First-principles data

(311)-oriented cubic Mg1 Os2 Ta1 surface (space group Fm-3m, no. 225)
functional: DFT-r2SCAN
surface energy: 2.76 J/m²

tetragonal Cl7 Cs3 Mg2 (space group I4/mmm, no. 139)
functional: DFT-r2SCAN
volume: 29.3 Å³ per atom
experiment: volume 27.95 Å³/atom (diffraction)

cubic Ba1 Mo2 O6 Sr1 (space group Fm-3m, no. 225)
functional: DFT-r2SCAN
magnetic moment: 0.00 μB per atom

tetragonal Cd1 Ni2 O4 (space group I41/amd, no. 141)
functional: r2SCAN+U
shear modulus: 42 GPa
Young's modulus: 115 GPa

rhombohedral Co3 Ge2 Zn2 (space group R-3m, no. 166)
functional: DFT-r2SCAN
remark: not an altermagnet
spin polarisation of a current along its best direction: 0.00 %
largest altermagnetic splitting: 0.00 eV
mean altermagnetic splitting: 0.000 eV

(110)-oriented tetragonal Al2 Ce1 Pd2 surface (space group P4/nmm, no. 129)
functional: DFT-r2SCAN
surface energy: 1.43 J/m²

(110)-oriented orthorhombic B4 Hf1 Ta2 surface (space group Immm, no. 71)
functional: DFT-r2SCAN
surface energy: 3.26 J/m²

AcSb (space group Fm-3m)
functional: r2SCAN+rVV10
bulk modulus: 54 GPa